First-principles data

Within r²SCAN, InNbHf₂ [#63] is found to have a calculated E_gap of 0.00 eV.
Within r²SCAN, a Sr₂Si₅N₈(112) slab [#31] (remark: may be polar) is found to have a surface formation energy of 2.07 J/m².
Within r²SCAN, CdTa₁₈Ge₁₁ [#5] is found to have a heat of formation of -0.27 eV per atom.
In the lab, Tl4CdI6 (P4/mnc) shows a volume of 37.16 Å³/atom (293 K, diffraction). Tl4CdI6 [P4/mnc] was studied in r²SCAN+rVV10, where its cell volume per atom equals 36.8 Å3/atom.
an AlZnAsSe(010) slab [#31] was studied in r²SCAN, where its surface formation energy equals 0.37 J/m².
Within r²SCAN, a neutral O-site vacancy in Sm₃SbO₃ [#12] (O-rich) is found to have an energy of formation of 6.55 eV.
Within r²SCAN, Zr₅O₂N₄ [#12] (no spin) is found to have a cell volume per atom of 12.7 Å3/atom.
a Ba₂Sb₂O₇(110) slab [#74] was studied in r²SCAN, where its surface formation energy equals 0.86 J/m².